{"formula": "LiBaPt", "sg": "P4/nmm", "xc": "r2SCAN", "enthalpy of formation [eV per atom]": -0.63}
{"formula": "RuSn", "sg": "P6/mmm", "xc": "r2SCAN", "enthalpy of formation [eV per atom]": -0.01}
{"formula": "Sr3CdF8", "sg": "Pm-3m", "xc": "r²SCAN+rVV10", "enthalpy of formation [eV per atom]": -3.83}
{"formula": "Ag11Sb", "sg": "R-3m", "xc": "r2SCAN", "enthalpy of formation [eV per atom]": 0.02}
{"formula": "rock-salt yttrium monotelluride", "sg": "Fm3̄m", "xc": "PBE", "enthalpy of formation [eV per atom]": -1.32}
{"formula": "clinopyroxene NaScGe₂O₆", "xc": "r2SCAN", "enthalpy of formation [eV per atom]": -2.43}
{"formula": "Cu₃CdZnIn", "sg": "Pmma", "xc": "r2SCAN", "enthalpy of formation [eV per atom]": -0.06}
{"formula": "SrSbF₅", "sg": "Pbcm", "xc": "r2SCAN", "enthalpy of formation [eV per atom]": -3.27}
{"formula": "lithium aluminum nitride (Li₃AlN₂)", "sg": "Ia3̄", "xc": "r2SCAN", "enthalpy of formation [eV per atom]": -0.99, "measured": "formation enthalpy = -567.8 kJ/mol (high-temperature oxide melt drop solution calorimetry)"}
{"formula": "Ba₂Pd₂BBr₂", "sg": "I4/mmm", "xc": "r²SCAN+rVV10", "enthalpy of formation [eV per atom]": -1.27}
{"formula": "TaSeS", "sg": "P3m1", "xc": "rev-vdW-DF2", "enthalpy of formation [eV per atom]": -0.97}
{"formula": "layered perovskite LiLaTiO₄", "xc": "r²SCAN+rVV10", "enthalpy of formation [eV per atom]": -3.36}
{"formula": "LiB", "sg": "P63/mmc", "xc": "PBE", "enthalpy of formation [eV per atom]": -0.17}
{"formula": "LiCu3TiSe4", "sg": "P-43m", "xc": "r2SCAN", "enthalpy of formation [eV per atom]": -0.83}
{"formula": "TlAlSi2As4", "sg": "Ima2", "xc": "r²SCAN+rVV10", "enthalpy of formation [eV per atom]": -0.07}
{"formula": "Cs₃AlS₃", "sg": "C2/m", "xc": "r2SCAN", "enthalpy of formation [eV per atom]": -1.50}